Computed values

Compound	Symmetry	Case	expt.	Method	Remark	Result
Ca2Y4SO7	R3m	-	-	DFT (PBEsol)	-	lowest optical phonon at the zone centre (negative if imaginary) 73.26 cm⁻¹; mean electronic relative permittivity 4.133; long-wavelength refractive index (mean over directions) 2.033; birefringence (extraordinary less ordinary index) 0.021
AlPSi	P3m1	under biaxial strain of -4.5% in the (0001) plane, other dimensions fixed	-	rSCAN	-	energy relative to the unstrained cell 65.61 meV/atom; mean in-plane stress, positive in tension -12.39 GPa
GeLaNb	P4/nmm	-	-	DFT (PBEsol)	-	formation energy -0.59 eV/atom
Cu2LaO2Te2Y	P4mm	-	-	r2SCAN meta-GGA	-	mean electron effective mass 1.53 m_e
Li2NaTaS4	P-42m	-	-	DFT (PBEsol)	without LO-TO splitting	highest zone-center phonon frequency 448 cm-1
δ-GaSe	-	-2% uniaxial strain parallel to [1-100]	GaSe (P63mc): band gap = 3.5 eV (film, 1 layer, 77 K, scanning tunnelling spectroscopy)	r2SCAN0	-	calculated band gap 2.68 eV
CeIrSi3	I4mm	constrained to the LuIrSi3 lattice	-	SevenNet-0 (machine-learned potential)	without LO-TO splitting	highest zone-center phonon frequency 389 cm-1
Ag3Co3O4	R-3m	-	-	HSE06 hybrid DFT	not the ground state	largest spin moment on one atom 2.477 μB
Al2GaGe	R3m	-	-	rev-vdW-DF2	-	formation energy 0.06 eV/atom
InSc2Zn	Pmmm	-	-	HSE06 hybrid DFT	-	transverse speed of sound in a polycrystal 2.856 km/s; elastic Debye temperature 345.0 K
AlHfInSc	I4/mmm	-	-	r2SCAN meta-GGA	-	density 7.480 g/cm³; mean distance to the nearest neighbour 2.980 Å; lattice constant a 4.363 Å; lattice constant c 17.04 Å; mean distance from the Hf site to its 12 nearest neighbours 3.062 Å
CdLa2SiO6	R-3	-	-	HSE06 hybrid DFT	-	lowest optical phonon at the zone centre (negative if imaginary) 94.43 cm⁻¹
CoLaP	I4_1md	ε_biax = +0.8% in the (001) plane	-	PET-OMat-S (machine-learned potential)	-	energy relative to the unstrained cell 1.176 meV/atom; mean in-plane stress, positive in tension 1.222 GPa
GePt2SiTi2	R3m	uniaxial ε_[0001] = -2.25%, ε⊥ = 0	-	AM05	-	calculated band gap 0.77 eV
AlIn5N6	P-4m2	-	-	DFT (PBEsol)	-	lowest optical phonon at the zone centre (negative if imaginary) 71.23 cm⁻¹; mean lattice thermal conductivity at 300 K 61.00 W/(m K); lattice thermal conductivity across the c axis at 300 K 69.81 W/(m K); mean lattice thermal conductivity at 300 K with a single isotope of each element 61.45 W/(m K)
Br5CdClRbY	P1	+1% uniaxial strain parallel to [001]	-	r2SCAN meta-GGA	-	lowest optical phonon at the zone centre (negative if imaginary) 33.63 cm⁻¹; mean electronic relative permittivity 2.856; long-wavelength refractive index (mean over directions) 1.690